First-principles data

Calculations on FeRh2S4 in P-1 (+1% [001] uniaxial strain) with HISS (remark: doubtful: the result may owe much to the strain of another method's geometry) yield a max. atomic spin moment ms of 1.757 μB.
Calculations on U4Te3O4 in I4/mmm (+3% uniaxial strain along [001]) with HSE06 yield a max. atomic spin moment ms of 1.941 μB.
Calculations on Na2MnF6 in P-31m (spins ferromagnetic) with HSE06 yield a max. atomic spin moment ms of 2.662 μB.
Calculations on Sr2NiWO6 in I4/m (-1% [001] uniaxial strain) with PBEsol yield a max. atomic spin moment ms of 1.565 μB, an energy relative to the unstrained structure of 0.762 meV atom⁻¹ and a uniaxial tensile stress (negative in compression) of -1.881 GPa. Measurements on unstrained Sr2NiWO6 (tetragonal B-site ordered double perovskite, I4/m) find an ordered moment of 1.9 μB (for Ni, 1.5 K, neutron powder diffraction).
With r2SCAN, we obtain for Sr2HfNiO6 in P4/mmm a max. atomic spin moment ms of 0.669 μB.
With TM, we obtain for AlVNb2O8 in Cm (AFM, alternating (110) planes) a max. atomic spin moment ms of 1.682 μB.
With HSE06, we obtain for LaFeN2 in P3121 a max. atomic spin moment ms of 2.755 μB.
Calculations on FeOCl in P2/c with r2SCAN+rVV10 yield a max. atomic spin moment ms of 3.868 μB.
Calculations on Ta2VO6 in P42/mnm (+3% biaxial strain in the (001) plane, other dimensions held) with r2SCANh (remark: not the ground state) yield a max. atomic spin moment ms of 2.555 μB and a median ħω of optical transitions of 6.651 eV.
With LDA+U, we obtain for CoSi4O10 in P4/ncc a max. atomic spin moment ms of 2.107 μB.
Calculations on OsCl4 in Cmmm with PBE0 yield a max. atomic spin moment ms of 1.474 μB.
Calculations on NdVO3 in Pm-3m with PBEsol (remark: doubtful) yield a max. atomic spin moment ms of 3.169 μB.
With r2SCAN, we obtain for Tl4MnSnF12 in R-3m (2 GPa) a max. atomic spin moment ms of 2.757 μB.
Calculations on CrAlF6 in Fm-3m with Hartree-Fock yield a max. atomic spin moment ms of 2.915 μB.
Calculations on cubic perovskite TlNiF3 in Pm-3m with r2SCAN yield a max. atomic spin moment ms of 1.732 μB.
Calculations on CoGe2F6 in P-1 (fixed CrGe2F6 cell) with HSE06 yield a max. atomic spin moment ms of 2.792 μB.